1. galena (lead sulfide), point defect Se_{S}, 1 out of 16: HSE06 hybrid DFT theoretical max. energy gap near E_F 0.928 eV, theoretical E_LUMO − E_HOMO 0.928 eV [lab value: undoped PbS (Fm-3m): band gap 0.41 eV (powder, diffuse reflectance)]
2. triclinic GeSi5 (P-1): HSE06@PBE theoretical max. energy gap near E_F 1.178 eV, theoretical E_LUMO − E_HOMO 1.178 eV
3. tetragonal CSi7 (P-4m2), point defect Si_{C}×, simulation box of 32 atoms: GGA-PBEsol density of electronic states g(E) within roughly 0.4 eV on either side of the Fermi level 0.086 states/eV per atom
4. (110)-oriented tetragonal LiAgF2 surface (I-42d), film thickness 9.2 Å: GGA-PBE EA 4.36 eV
5. CoPtSi4 (R-3m), (11-20) surface, 3.9 Å film: DFT-LDA (remark: doubtful: it includes the strain energy of another functional's geometry) surface energy per unit area 1.67 J m-2
6. monoclinic GeSi2N4 (Pm): HSE06@PBE theoretical max. energy gap near E_F 5.205 eV, theoretical E_LUMO − E_HOMO 5.205 eV
7. rhombohedral MnBi2Te4 (R-3m): HSE06 hybrid DFT theoretical band gap E_g 1.06 eV [lab value: band gap 0.17 eV (single crystal, 30 K, infrared interband onset)]
8. trigonal InGaBP3 (P3m1): PBE+D3 (remark: doubtful: the gap is so narrow that the bands may be inverted) electron band mass 0.14 m₀
9. (100)-oriented theta-Al2Cu surface (I4/mcm), film thickness 5.9 Å: AM05 (remark: doubtful: it includes the strain energy of another functional's geometry) surface energy per unit area 1.66 J m-2
10. trigonal Pt3S2Se4 (P3m1), point defect V_{Pt}× (site 2 of 3), simulation box of 36 atoms: r2SCAN meta-GGA density of electronic states g(E) within roughly 0.4 eV on either side of the Fermi level 0.287 states/eV per atom
11. cubic KNaSe (F-43m): HSE06 hybrid DFT theoretical band gap E_g 2.95 eV
12. monoclinic gallium selenide (C2/m), two-dimensional crystal, 3 ML: rev-vdW-DF2 EA 4.26 eV [lab value: GaSe (phase not stated): electron affinity 3.35 eV]
13. Zn5S3Se2 (Cm), neutral S-on-Se antisite (site 2 of 2), 30-atom cell: GGA-PBE average outward breathing displacement of the defect's nearest neighbours -0.089 angstrom, displacement d_max of the most displaced host atom 0.091 angstrom
14. rhombohedral Li2TaNbO6 (R3), point defect Ta_{Li}× (site 1 of 2), simulation box of 40 atoms: BLYP (remark: doubtful) total magnetization of the cell 0.256 μ_B, maximum site-projected spin moment 0.041 μ_B
15. rhombohedral Li2CdSnGe2 (R3m): GGA-PBEsol density of electronic states g(E) within roughly 0.4 eV on either side of the Fermi level 0.184 states/eV per atom
16. orthorhombic InAlAsSb (Pmm2): GGA-PBEsol cell length a 4.340 angstrom, unit-cell edge length b 4.297 angstrom, cell parameter along the c axis 6.113 angstrom, theoretical density 4.930 g/cm3, mean distance to the closest neighbouring atom 2.584 angstrom, mean bond length at the In site for 4-fold coordination 2.714 angstrom
17. (110)-oriented cubic Cu4OSe surface (P-43m), film thickness 13.2 Å: GGA-PBEsol valence band maximum below the vacuum level 5.13 eV
18. berndtite (tin disulfide) (P-3m1), two-dimensional crystal, 2 ML: PBE+D3(BJ) cleavage energy E_cl 0.33 J m-2
19. NaHg2, (10-10) film, about 14 Å thick: GGA-PBE workfunction 3.83 eV
20. WMoS2Se2 (Cm): optB88-vdW hole effective mass (harmonic mean over directions) 0.844 m₀
21. HfSSe (P3m1), sheet, 2 layers: GGA-PBE (remark: doubtful) EA 5.29 eV
22. La3YO6 (P3m1), neutral O vacancy (site 6 of 6), 30-atom cell: HSE06@PBE theoretical max. energy gap near E_F 3.775 eV, theoretical E_LUMO − E_HOMO 1.373 eV
23. monoclinic ordered Ga0.25Al0.75As (P2/m), point defect Pb_{Al} (site 3 of 3), 1 out of 12: PBE+D3(BJ) (remark: doubtful: it includes the strain energy of another functional's geometry) energy of substitution 1.44 eV
24. tetragonal thorium oxyselenide (P4/nmm): SevenNet-l3i5 (machine-learned potential) mean atomic volume 19.4 A^3/atom [lab value: volume 19.10 Å³/atom (diffraction)]